First-principles data

crystal  space group  system  theory  remark  result  measured
C2Cl4N3P  Cmcm  +1% biaxial strain in the (001) plane, other dimensions held  HSE06+D3  -  calculated VBM–CBM gap 4.99 eV  -
sodium barium tantalum oxide (NaBa3Ta2O9)  P-3m1, trigonal  shear strain of +3.6% between the [1-100] and [11-20] directions  DFT (PBEsol)  -  electronic DOS in a window of about ±0.4 eV centered on the Fermi energy 0.649 states/eV per atom; E(ε) − E(0) 3.445 meV per atom; shear stress component 2.144 GPa  -
Ti2PSb  P63/mmc, hexagonal  -  HSE12s  -  calculated VBM–CBM gap 0.00 eV  -
Ge2H6O2S  Cmcm  -  HSE06+D3  -  calculated VBM–CBM gap 4.23 eV  -
BaCa2GaO4F  I4/mcm, tetragonal  -2% equibiaxial strain in (001)  DFT (PBEsol)  -  calculated smallest valence-to-conduction band gap at the same k-point 4.444 eV  -
KMgCl3  Pm-3m  -  DFT (PBEsol)  -  cell volume per atom 24.2 A^3/atom  -
Zn2Cd2S2SeTe  Amm2, orthorhombic  -  DFT-LDA  -  calculated smallest valence-to-conduction band gap at the same k-point 0.396 eV  -
magnesium zinc selenide (MgZn3Se4)  Cm, monoclinic  -  vdW-DF  -  directional harmonic mean hole mass ⟨1/mh*⟩⁻¹ 0.374 m_e  -
palladium platinum copper oxide (PdPtCu2O4)  P2/m, monoclinic  -2% uniaxial strain parallel to [001]  PBEsol+DMFT  -  calculated VBM–CBM gap 0.00 eV  -
lead strontium scandium oxide (PbSrSc4O8)  P-31m, trigonal  -  DFT-LDA  -  E_f -3.16 eV/atom  -
silver niobium oxide (AgNbO3)  R-3, rhombohedral  -  r2SCANh  -  calculated VBM–CBM gap 3.53 eV  AgNbO3 (phase not stated): band gap 2.86 eV
yttrium cobalt carbide (YCoC)  P42/mmc, tetragonal  -  r2SCAN meta-GGA  -  lattice constant a 3.634 angstrom; lattice parameter c 6.911 angstrom; mass per unit volume 5.816 g/cm^3; mean nearest-neighbour distance 2.047 angstrom  a = 3.65 Å (X-ray powder diffraction)
YAlCl6  C2  -2% biaxial strain in the (001) plane  vdW-DF-C09  -  calculated smallest valence-to-conduction band gap at the same k-point 4.482 eV  -
intermetallic Hf2RuPt  Pmmm, orthorhombic  -  SevenNet-0 (machine-learned potential)  doubtful: it relaxed to a cell whose proportions differ from the given one's by over 8%  bulk elastic modulus 193 GPa  -
intermetallic ScWFe  Imma, orthorhombic  -  DFT (PBEsol)  -  cell volume per atom 15.6 A^3/atom  -
strontium magnesium telluride (Sr4MgTe5)  I4/mmm, tetragonal  -  MACE-MPA-0 (machine-learned potential)  -  elastic stiffness coefficient c44 16.98 GPa; VRH Poisson's ratio 0.243; isotropic aggregate VP 3.735 km s⁻¹; polycrystalline transverse sound velocity 2.175 km s⁻¹; elastic-constant Debye temperature TD 217.8 K  -
SbScO3  R3m, rhombohedral  -  r2SCAN+rVV10  doubtful: it includes the strain energy of another functional's geometry  E_f -2.66 eV/atom  -
intermetallic HfSc2Pt2Ag3  Amm2, orthorhombic  at 20 GPa  r2SCAN meta-GGA  -  electronic DOS in a window of about ±0.2 eV centered on the Fermi energy 0.490 states/eV per atom  -
barium cobalt platinum nitride (Ba2CoPtN)  P4/mmm, tetragonal  at 2 GPa  HSE06 hybrid DFT  -  calculated VBM–CBM gap 0.00 eV  -
magnesium beryllium selenide (MgBeSe2)  P3m1, trigonal  -  r2SCAN meta-GGA  -  cell volume per atom 21.6 A^3/atom  -
intermetallic MgTiGa2  P4/mmm, tetragonal  -  PET-MAD-S 1.6 (machine-learned potential)  -  elastic stiffness coefficient c44 32.69 GPa; VRH Poisson's ratio 0.287; isotropic aggregate VP 4.978 km s⁻¹; polycrystalline transverse sound velocity 2.723 km s⁻¹; elastic-constant Debye temperature TD 356.2 K  -
C8H4N2S2  P21/c, monoclinic  at 1.5 GPa  HSE06+D3  doubtful  electron effective mass m* 5.39 m_e  -
tin platinum sulfide (SnPtS4)  C2/m, monoclinic  -  rev-vdW-DF2  -  cell volume per atom 20.9 A^3/atom  -
SiSe2  Fd-3m, cubic  -  r2SCAN meta-GGA  -  cell volume per atom 48.6 A^3/atom  SiSe2 (Ibam): volume 28.28 Å³/atom (diffraction)
potassium silver hydride (KAgH3)  I4/mmm, tetragonal  -  PET-OMat-S (machine-learned potential)  -  lowest ω_opt(Γ) (< 0 if imaginary) 67.34 cm^-1  -
vanadium germanide (V5Ge)  Cmmm, orthorhombic  -  PET-OMat-S (machine-learned potential)  -  bulk elastic modulus 177 GPa  -
strontium chloride (SrCl2)  Pnnm, orthorhombic  -  DFT (PBEsol)  -  mass per unit volume 2.691 g/cm^3; mean nearest-neighbour distance 2.871 angstrom; lattice constant a 6.615 angstrom; unit cell dimension b 6.658 angstrom; lattice parameter c 4.441 angstrom; average distance from the Sr site to its 6 nearest neighbors 2.875 angstrom  SrCl2 (fluorite, Fm-3m): density 3.052 g/cm³ (300 K, X-ray)
intermetallic Pd2AlPb  P21/c, monoclinic  -  HSE06 hybrid DFT  -  calculated VBM–CBM gap 0.00 eV  -
MgAu2SiS4  I-42m  -  PBEsol+U  -  cell volume per atom 20.8 A^3/atom  -
CoNiPd2  P-6m2  -  HSE06 hybrid DFT  -  calculated VBM–CBM gap 0.00 eV  -
barium iridium copper oxide (Ba2IrCuO6)  I4/m, tetragonal  -  HSE06 hybrid DFT  doubtful  magnetization M 0.20 μB/atom  -
cesium manganese iron chloride (CsMnFeCl6)  P-31m, trigonal  -  WC  doubtful: it includes the strain energy of another functional's geometry  ΔE relative to the P312 configuration -8.064 meV per atom  -